## thortveitite-type Sc2Si2O7
PET-OMAD-S (machine-learned potential) results
V/N: 11.5 Å3/atom
measured: volume 11.47 Å³/atom (diffraction)